crystal	symmetry	system	method	remark	result	experimental value
KAlO2	Pbca	-	r²SCAN+rVV10	-	calculated density 2.89 g/cm³; ΔE vs. competing phases -147 meV per atom; cohesive energy of the solid 5.44 eV per atom	-
cubic Fe₂CoBe	F4̄3m, cubic	-	r²SCAN	-	calculated density 7.16 g/cm³; ΔE vs. competing phases 177 meV per atom; cohesive energy of the solid 4.49 eV per atom; density of states at the Fermi level 0.75 per eV per atom	-
orthorhombic WIr₂B₆	Cmcm, orthorhombic	-	HSE06	-	calculated bandgap energy 0.00 eV	-
tetragonal Li₂CN₂	I4/mmm, tetragonal	-	r²SCAN	without LO-TO splitting	ω_max(Γ) 2058 1/cm	highest zone-centre phonon 2035 cm⁻¹ (powder, diffuse-reflectance FTIR)
monoclinic SOF₂	P2₁, monoclinic	scheme: MBD, parts: molecules	HSE06 without dispersion (on r²SCAN+D3's structures)	-	dispersion-uncorrected HSE06 lattice energy 4.0 kJ/mol	-
rhombohedral Ba₃Th₃Cu₆Sb₈	R3, rhombohedral	temperature: 300, bands: hse06, carriers: holes, doping: 19	AMSET without the carriers' screening of phonons (r²SCAN's bands fitted to HSE06's, with spin-orbit coupling)	-	thermoelectric power from AMSET for 10¹⁹ holes/cm³ at 300 K 365 uV/K; peak thermoelectric power factor (PF) for holes calculated with AMSET at 300 K 34.9 μW/(cm K²); maximum p-type power factor along the best axis at 300 K from AMSET 36.9 μW/(cm K²); AMSET peak σS² along the most favorable axis divided by σS² along the least favorable axis at equal p-type doping and 300 K 1.1; dimensionless figure of merit at 300 K, optimized over hole concentration, for an assumed phonon thermal conductivity 0.67	-
hexagonal HfTiN₂	P6₃/mmc, hexagonal	-	PBEsol	-	mean atomic volume 10.3 A^3/atom	-
monoclinic CoAl(BO₃)₂(100) surface	P2/c, monoclinic	nonmagnetic calculation	r²SCAN	-	surface formation energy 1.20 J m⁻²	-
orthorhombic MnTiO₄	Pmc2₁, orthorhombic	-	derived from displacements and Berry phases for the dielectric response (r²SCAN+U)	-	lowest polar phonon frequency 180 1/cm	-
tetragonal CuHgZnInTe₄	I4̄, tetragonal	temperature: 900, bands: hse06, carriers: holes, doping: 19	perturbation theory (r²SCAN)	-	high-frequency dielectric constant used as input to AMSET 11.3	-
monoclinic CuCdBS₃(001) surface	Cc, monoclinic	-	r²SCAN+rVV10	-	surface formation energy 0.54 J m⁻²	-
tetragonal KLa₂Mn₂O₇	I4/mmm, tetragonal	-	r²SCAN	the magnetic order is undecided	max. atomic moment 2.91 μB; μ_0M_s 0.00 T; unsigned degree of spin polarisation at EF 0.00 %; energy gain of the FM state over the most stable alternative spin configuration 0.0 meV per magnetic atom	-
trigonal Ge₂Nb₂N₅	P3̄m1, trigonal	-	r²SCAN	-	calculated density 6.25 g/cm³; ΔE vs. competing phases 51 meV per atom; cohesive energy of the solid 5.61 eV per atom; density of states at the Fermi level 0.15 per eV per atom	-
Cs2GeCl2F2	Fmm2	(120) surface	r²SCAN+rVV10	-	surface formation energy 0.23 J m⁻²	-
cubic NiCu₃Be₄	Im3̄m, cubic	spin-orbit: if heavy	r²SCAN with the coupling to phonons	-	Sommerfeld coefficient γ (r2SCAN, SOC-corrected where applicable) 7.88 mJ/(mol K²)	-
NaCl-type ZnSe	-	-	r²SCAN	-	photon-energy span of the optically clear window above the lowest-lying plasmon mode 1.60 eV; bandwidth of hyperbolic dispersion 0.00 eV; C*ab 6; CIELAB L* 65; colour coordinate a* -3; b* (yellowness/blueness) -5	-
hexagonal Nd₂Zn₆Ge₃	P6̄2m, hexagonal	-	r²SCAN, at 300 K with vibrations	-	vibrationally corrected r²SCAN volume at 300 K 18.85 A^3/atom	volume 18.75 Å³/atom (diffraction)
hexagonal KH	P6₃/mmc, hexagonal	-	r²SCAN	-	ΔHf -0.27 eV per atom	KH (Fm-3m): formation enthalpy -57.74 kJ/mol (298 K)
rhombohedral InAl₃O₆	R3, rhombohedral	-	r²SCAN	-	magnetic moment per atom 0.00 μB per atom	-
rhombohedral Rb₈In₂₇Sb₁₉	R3m, rhombohedral	-	r²SCAN with spin-orbit coupling	-	Rashba-like share of the spin pattern at the bottom of the conduction band (r2SCAN meta-GGA) 0.00 %; valley splitting Δv of the valence band edge at the r²SCAN level 0.000 meV	-
trigonal NaLa₂BiSeS	P3̄m1, trigonal	-	HSE06	-	calculated minimum direct band gap 1.30 eV	-
stannite Cu₂ZnGeTe₄(111) surface	-	-	r²SCAN	-	surface formation energy 0.41 J m⁻²	-
monoclinic Cd₂Ni₂SnSbO₈	P2/m, monoclinic	-	r²SCAN	-	ΔHf -1.38 eV per atom	-
Tl2Ti2GeMoO10	Pna21	-	r²SCAN+U	-	calculated minimum direct band gap 2.66 eV	-